cubic neon (space group Im-3m) (+3% biaxial strain in the (001) plane) was studied in r2SCAN+D3(BJ), where its energy relative to the unstrained structure equals -0.170 meV/atom and its average in-plane stress (σxx + σyy)/2 (tensile > 0) equals -0.027 GPa. orthorhombic MoIr5 (space group Cmmm) was studied in DFT-r2SCAN, where its a equals 3.866 Å, its unit-cell parameter b equals 11.56 Å, its lattice parameter c equals 3.881 Å, its crystallographic density Dx equals 20.24 g cm⁻³ and its avg. NN distance rNN equals 2.695 Å. Within DFT-PBEsol, tetragonal Sr3ScPt4 (space group P4/mmm) is found to have a crystallographic density Dx of 10.33 g cm⁻³, an avg. NN distance rNN of 2.980 Å, an a of 3.457 Å, a lattice parameter c of 14.63 Å and a mean Sr-site bond distance (CN = 14) of 3.308 Å. Within DFT-PBEsol, In2Al4N3P3 (space group Cm) (remark: doubtful) is found to have an electronic density of states near the Fermi level (within about 0.4 eV) of 0.041 states/eV per atom. Within rev-vdW-DF2, rhombohedral SnZn4Se4Te (space group R3m) is found to have a V/N of 21 Å³/atom. Co6Zn3Al2Ga (space group Cmmm) was studied in PET-OMat-S (machine-learned potential), where its V/N equals 12 Å³/atom. K3ScH2F4 (space group C2/m) was studied in DFT-HSE06, where its V/N equals 18 Å³/atom. Within optB88-vdW, rhombohedral Co2Pb5 (space group R-3m) (on the lattice of Pt2Pb5) is found to have an electronic density of states near the Fermi level (within about 0.2 eV) of 0.877 states/eV per atom. Within DFT-PBEsol, Hf3Co4Al (space group R-3m) (on the lattice of Hf3Ru4Al) is found to have an electronic density of states near the Fermi level (within about 0.2 eV) of 0.428 states/eV per atom, a Voigt–Reuss–Hill shear modulus of 65.68 GPa, a VRH Young's modulus of 166.0 GPa, a stiffness matrix element C11 of 205.1 GPa, a stiffness matrix element C12 of 68.22 GPa and a stiffness matrix element C13 of 74.39 GPa. Within DFT-PBEsol, tetragonal FeCo2Ge (space group P4/mmm) (+1.6% biaxial strain in the (001) plane) is found to have a calculated E_gap of 0.0 eV. Within DFT-PBEsol, rhombohedral CuNbO3 (space group R-3) is found to have a V/N of 11 Å³/atom. Experiment gives CuNbO3 (C2/m) a volume of 13.54 Å³/atom (diffraction). AuSbAs (space group P213) (at 2 GPa) was studied in DFT-r2SCAN, where its V/N equals 22 Å³/atom. Co3Ga (space group Pm-3m) (-2% biaxial strain in the (001) plane) was studied in OFR2, where its total magnetic moment per atom equals 1.0 μ_B/atom. Within PET-OMat-S (machine-learned potential), Mn2Fe2Pd3 (space group Imm2) (+2.25% shear strain between [100] and [010]) is found to have an energy relative to the unstrained structure of 2.200 meV/atom and a shear stress τ of 2.317 GPa. trigonal Hf3Zr2VN6 (space group P3m1) was studied in HLE17, where its electronic density of states near the Fermi level (within about 0.4 eV) equals 0.484 states/eV per atom. orthorhombic trititanium tetranitride (space group Pnma) was studied in MACE-MPA-0 (machine-learned potential), where its formation energy equals -1.4 eV atom⁻¹. Within r2SCAN+D3(BJ), monoclinic C28H22O2S4 (space group P21/c) is found to have an a of 10.65 Å, a lattice parameter c of 20.62 Å, a crystallographic density Dx of 1.458 g cm⁻³, an avg. NN distance rNN of 1.192 Å, a conventional unit-cell parameter β of 98.67 deg and a minimum first-shell distance around H of 1.078 Å. When C28H22O2S4 (P21/c) is measured, a = 10.771, b = 5.514, c = 20.877 Å (single crystal, 293 K, single-crystal X-ray diffraction, on the paper's own axes). Within N12, rhombohedral Ti2GaN (space group R-3m) is found to have a V/N of 13 Å³/atom. monoclinic sodium chromium oxide (space group C2/m) was studied in SCAN+rVV10, where its calculated E_gap equals 3.0 eV. rhombohedral La2Rh3Cd (space group R-3m) (on the lattice of La2Rh3Zn) was studied in DFT-HSE06, where its stiffness matrix element C33 equals 296.9 GPa, its stiffness matrix element C44 equals 42.64 GPa, its Poisson's ratio (Voigt–Reuss–Hill average) equals 0.351, its aggregate compressional wave velocity VP equals 4.476 km/s, its transverse sound velocity vt of the polycrystalline aggregate equals 2.146 km/s and its ΘD (elastic) equals 269.5 K. tetragonal platinous sulfide was studied in DFT-PBEsol, where its V/N equals 18 Å³/atom. Experimentally, it has a volume of 18.36 Å³/atom (diffraction). tetragonal Mg4In3Sn (space group P4/mmm) was studied in PET-OMat-S (machine-learned potential), where its formation energy equals -0.1 eV atom⁻¹. Within HSE06+D3(BJ), trigonal Pd3V2S8 (space group P-3m1) is found to have a V/N of 21 Å³/atom. orthorhombic zirconium triselenide (space group Cmcm) (-3% biaxial strain in the (010) plane) was studied in r2SCAN+D3(BJ), where its distance from zirconium to the furthest atom in its first coordination sphere equals 2.816 Å and its lattice strain Δd/d0 of the (010) planes equals 1.320 %.